Simulation summary

Task: estimate the DFT (r2SCAN) result for perovskite cesium calcium fluoride.
Answer: calculated minimum direct band gap 8.098 eV

Experimentally, YTaO4 (C2/c) has a band gap of 5.0 eV (transmittance).
Task: estimate the revPBE result for YTaO4 [P21].
Answer: calculated minimum direct band gap 3.337 eV